Computed values

indium(I) chloride [P4/nmm, no. 129] | r²SCAN+rVV10, averaged at 300 K | mean hole mass: 0.81 mₑ
Rb2AuSb [Cmcm, no. 63] | r²SCAN+rVV10, averaged at 300 K | mean hole mass: 2.16 mₑ
LuTeI [Pmmn, no. 59] | a calculation of effective masses (r²SCAN on HSE06+D3's structure, without spin-orbit coupling) | mean hole mass: 0.47 mₑ | density-of-states mass of the electrons: 1.18 mₑ | electron mass in the lightest direction: 0.46 mₑ | electron mass in the heaviest direction: 0.83 mₑ | electrons' distance to the next band at their edge: 0.00 eV | density-of-states mass of the holes: 1.21 mₑ
α-tin selenide [Pnma, no. 62] | r²SCAN, averaged at 300 K | mean hole mass: 0.28 mₑ [experiment: hole mass = 0.2 m_e (orthorhombic Pnma (layered, black-phosphorus-like), Shubnikov-de Haas oscillations)]
gurimite (barium orthovanadate) | r²SCAN, averaged at 300 K | mean hole mass: 3.72 mₑ
LiSrInN2 [P2/m, no. 10] | r²SCAN, averaged at 300 K | mean hole mass: 0.76 mₑ
Li5CuI3Br3 [P31m, no. 157] | r²SCAN+D4, averaged at 300 K | mean hole mass: 3.43 mₑ
SrMg2Sb2 [P-3m1, no. 164] | r²SCAN, averaged at 300 K | mean hole mass: 0.50 mₑ
AcZn3N3 [P63/m] | a calculation of effective masses (r²SCAN on HSE06's structure, without spin-orbit coupling) | mean hole mass: 0.37 mₑ | density-of-states mass of the electrons: 0.22 mₑ | electron mass in the lightest direction: 0.17 mₑ | electron mass in the heaviest direction: 0.29 mₑ | electrons' distance to the next band at their edge: 0.99 eV | density-of-states mass of the holes: 0.58 mₑ
CrBO3 [R-3c] | r²SCAN+U+rVV10, averaged at 300 K | mean hole mass: 3.01 mₑ
In3AsSe3 [P63mc, no. 186] | r²SCAN+rVV10, averaged at 300 K | mean hole mass: 0.74 mₑ
LaGa2I5 [P21/m] | r²SCAN+rVV10, averaged at 300 K | mean hole mass: 0.55 mₑ
chalcopyrite manganese silicon phosphide | r²SCAN+rVV10, averaged at 300 K | mean hole mass: 1.45 mₑ
Cs2AgAuCl6 [I4/mmm, no. 139] | r²SCAN+rVV10, averaged at 300 K | mean hole mass: 0.49 mₑ
NaPbOCl [P4/nmm, no. 129] | r²SCAN+rVV10, averaged at 300 K | mean hole mass: 6.98 mₑ
SrCuScSe3 [Cmcm, no. 63] | r²SCAN, averaged at 300 K | mean hole mass: 0.63 mₑ